DFT results

Compound	System	measured	Method	Lattice constant a [Å]	Lattice constant b [Å]	Lattice constant c [Å]	Density [g/cm³]	Mean distance to the nearest neighbour [Å]	Shortest distance from O to its first shell of neighbours [Å]
M'-yttrium orthotantalate	-0.8% [100] uniaxial strain	YTaO4 (M' monoclinic, P2/c): density = 7.55 g/cm³ (lightly doped phosphor); YTaO4 (P2/c): a = 5.109, c = 5.296 Å (powder, synchrotron X-ray diffraction, on the paper's own axes)	DFT (PBE)	5.107	5.559	5.345	7.351	1.989	1.884